Simulation summary

compound	space group	system	method	remark	result	expt.
La₂Zn₆Sn₃	P6̄2m	-	LAK	doubtful: it includes the strain energy of another functional's geometry	formation enthalpy -0.3 eV/atom	-
rhombohedral indium sesquioxide (0001)	-	7.4 Å slab	DFT (PBE)	-	average nearest-neighbor distance 2.082 angstrom; height difference between the highest and lowest nuclei in the film 4.955 angstrom; minimum nearest-neighbour distance 2.003 angstrom	-
MgZn₂O₃	Cmc2₁	-	PBEsol+U	-	theoretical electronic band gap 1.9 eV	MgZn2O3 (alloy, P63mc): band gap = 3.99 eV (film, optical transmission)
CGeSi4	Imm2	(010) surface, 7.2 Å film	DFT (PBEsol)	-	average nearest-neighbor distance 2.119 angstrom; height difference between the highest and lowest nuclei in the film 6.245 angstrom; minimum nearest-neighbour distance 1.853 angstrom	-
Pd4Se	P-421c	(001) surface, 8.5 Å film	DFT (PBEsol)	-	surface formation energy 1.4 J m⁻²	-
Al7SnSe6S2	Cm	middle pair	r2SCAN+D3(BJ)	doubtful	pair binding energy (negative = bound) -0.287 eV	-
δ-NbNi₃	-	-	optB86b-vdW	-	density of electronic states g(E) within roughly 0.2 eV on either side of the Fermi level 0.640 states/eV per atom	-
LaRhGe₃ (100)	I4mm	8.8 Å slab	LDA+SOC	-	work function 4.3 eV	-
ZrSnS₂Se₂	Pm	2D sheet, 2L	MACE-MPA-0+D3(BJ) (machine-learned potential)	-	cleaving energy 0.4 J m⁻²	-
Bi₄Sb₄Se₇STe₄	-	2D sheet	DFT (PBE)	doubtful: it includes the strain energy of another functional's geometry	E_mix (reference: BiSbSe₂Te and BiSbS₂Te sheets of the same type) 0.846 meV atom⁻¹	-
InGa₅As₃Sb₃	Cm	-	DFT (PBE)	-	length of lattice vector a 14.21 angstrom; unit cell dimension b 4.286 angstrom; lattice constant c 12.10 angstrom; crystallographic density D_x 5.246 g/cm³; average nearest-neighbor distance 2.571 angstrom; conventional unit cell angle β 115.2 deg	-
BiSb₃Te₆	Cm	neutral antisite Bi on the Sb sublattice (Bi_Sb) (site 2 of 3), pure-element reservoirs, 30-atom supercell	DFT (LDA)	-	ΔE_f -0.2 eV	-
titanium(IV) sulfide	P3̄m1	-	PBE+D3(BJ)	doubtful	density of electronic states g(E) within roughly 0.2 eV on either side of the Fermi level 0.179 states/eV per atom	-
aluminum orthophosphate (001)	P2₁	9.0 Å slab	DFT (PBE)	-	average nearest-neighbor distance 1.578 angstrom; minimum nearest-neighbour distance 1.481 angstrom	-
Sr₂H₂ClBr	P4mm	neutral vacant H site (Va_H), 24-site supercell	DFT (PBEsol)	-	average outward breathing displacement of the defect's nearest neighbours 0.031 angstrom; largest displacement of a host atom 0.033 angstrom	-
Al₂NP	R3m	substitutional S impurity at the P site (S_P), dopant: S, 12.5%	DFT (PBE)	doubtful: the k-mesh, or the interpolation on it, may be too coarse	doped-site bond distance d_avg, averaged over the 4 nearest neighbours 2.347 angstrom	-